Simulation summary

cubic GeTiO3 was studied in TPSS (remark: doubtful), where its hole mass (harmonic mean over directions) equals 1.443 m_e.
MgKSb in P4/nmm was studied in DFT (PBE), where its volume equals 32.6 Å³/atom. As measured, it has a volume of 31.65 Å³/atom (diffraction).
Within PBEsol+U, Ba2TiZrO6 in P4/mmm (+2% uniaxial strain along [100]) (remark: doubtful) is found to have a hole mass (harmonic mean over directions) of 1.284 m_e.
Within DFT (PBE), TeMoO6 in P21/m (remark: doubtful) is found to have a density of states within about 0.4 eV of the Fermi level of 0.165 states/eV per atom.
Within DFT (PBE), Hg2SeTe in R3m (remark: without LO-TO splitting) is found to have a top optical phonon of 150 cm-1.
Bi2PdS6 in C2/m was studied in rev-vdW-DF2, where its volume equals 23.5 Å³/atom.
Within DFT (PBE), PbYPSe in P4/mmm (fixed YPbPS cell) (remark: doubtful) is found to have a density of states within about 0.2 eV of the Fermi level of 0.051 states/eV per atom.
Si4GeC3 in P-43m (uniaxial strain ε = +1% along [111]) was studied in DFT (PBE), where its volume equals 12.9 Å³/atom.
SnMg2GeO6 in R3 was studied in DFT (PBE), where its mean electron mass equals 0.32 m_e.
Within DFT (PBE), rock-salt HfN in Fm-3m (+0.75% biaxial strain in the (001) plane) is found to have a volume of 11.9 Å³/atom. In the lab, unstrained HfN (Fm-3m) shows a volume of 11.53 Å³/atom (diffraction).
Within DFT-LDA, TaHf2C3 in C2/m (C2/m chemical order, 44% hetero-pairs) (remark: doubtful: it includes the strain energy of another functional's geometry) is found to have an energy of formation of -1.00 eV/atom.
Within PET-OMAD-S (machine-learned potential), molybdenum diboride (MoB2) in P6_3/mmc (under an applied pressure of 4 GPa) is found to have a volume of 8.9 Å³/atom. Experimentally, MoB2 (P6/mmm) at ambient pressure has a volume of 8.27 Å³/atom (diffraction).
Within DFT (PBEsol), Al2SiO5 in C2/c is found to have an energy of formation of -3.00 eV/atom. Experiment gives Al2SiO5 (sillimanite, Pnma) a formation enthalpy of -2585.8 kJ/mol (298.15 K).
potassium hexabromoosmate(IV) (K2OsBr6) in Fm-3m (uniaxial strain ε = +2% along [001]) was studied in PET-OMat-S (machine-learned potential), where its volume equals 32.8 Å³/atom. As measured, unstrained K2OsBr6 (Fm-3m) has a volume of 30.35 Å³/atom (diffraction).
Within DFT (PBEsol), Ga2TeS in R-3m (-1% (10-10) biaxial strain) is found to have a density of states within about 0.2 eV of the Fermi level of 0.406 states/eV per atom, a mean Fermi velocity of 8.613 10⁵ m/s, an energy relative to the unstrained cell of 1.598 meV/atom and a mean in-plane stress, positive in tension of -0.993 GPa.
Within r2SCAN meta-GGA, VCrO3 in R3c (applied [1-100]–[11-20] shear of +3%) is found to have a density of states within about 0.2 eV of the Fermi level of 0.276 states/eV per atom, a spin polarisation near the Fermi level of -100 % and a largest spin moment on one atom of 2.279 μB.